Computed values

NaLi$_2$LaP$_2$(11$\bar{2}$0) (P$\bar{3}$m1), 8.6 Å thick film by HSE => calculated E$_g$^dir 1.770 eV
In$_2$V$_2$O$_7$(110) (C2/m), 10.3 Å thick film by r²SCAN => calculated E$_g$^dir 1.374 eV
strontium metavanadate (C2/m) by r²SCAN => calculated E$_g$^dir 2.960 eV
silver(I) permanganate(010) (P2$_1$/c), 4.2 Å thick film by GW (G₀W₀@PBE) => calculated E$_g$^dir 3.541 eV
yttrium orthotantalate (I4$_1$md) by HSE => calculated E$_g$^dir 5.194 eV [experimental value: YTaO4 (C2/c): band gap 5.0 eV (transmittance)]
thallium(I) nitrite (P3$_1$21) by GGA-PBEsol => calculated E$_g$^dir 1.430 eV
RbBa$_2$TaO$_5$ (Immm) by GGA-PBEsol => calculated E$_g$^dir 3.411 eV
BeTlSbCl6 (P3), sheet, 2 layers by LDA => calculated E$_g$^dir 2.108 eV